Computed values

| crystal | symmetry | case | theory | remark | result | expt. |
|---|---|---|---|---|---|---|
| scheelite-type zirconium germanate | - | - | r²SCAN | doubtful | c-axis length 10.59 Å | a = 4.866, c = 10.55 Å (X-ray diffraction) |
| LiSr2NSe | P4/mmm | - | PET-OMAD-S (machine-learned potential) | - | bulk modulus K 57 GPa | - |
| Sc2AlN3 | P-3m1 | -1.5% biaxial strain in the (0001) plane, other dimensions held | PBEsol | - | energy difference ΔE with respect to the unstrained lattice 8.688 meV atom⁻¹; average in-plane stress (tensile positive) -9.264 GPa | - |
| Rb2I2BrCl | Cm | - | CHGNet 0.3.0 (machine-learned potential) | doubtful: it relaxed to a cell whose proportions differ from the given one's by over 8% | volume per atom 41.8 Å^3/atom | - |
| rhombohedral CdHgZn5Se7 | R3m | - | Stillinger-Weber (force field) | without LO-TO splitting | highest Γ-point phonon frequency 328 1/cm | - |
| rhombohedral BTO | - | uniaxial [11-20] strain of +0.75% | r²SCAN | without LO-TO splitting | highest Γ-point phonon frequency 543 1/cm | unstrained BaTiO3 (R3m): highest zone-centre phonon = 522 cm⁻¹ (single crystal, Raman scattering) |
| trigonal Hf3S3Se2Te | P3m1 | - | HSE06+D3(BJ) | - | average DOS within approximately ±0.2 eV of the Fermi level 0.098 states/eV per atom | - |
| tetragonal NaMg2GaO4 | I-42m | - | MACE-MPA-0 (machine-learned potential) | - | Hill shear modulus 36.19 GPa; modulus of elasticity (Hill average) 96.00 GPa; C11 142.7 GPa; C12 69.81 GPa; C13 83.88 GPa; C33 91.76 GPa | - |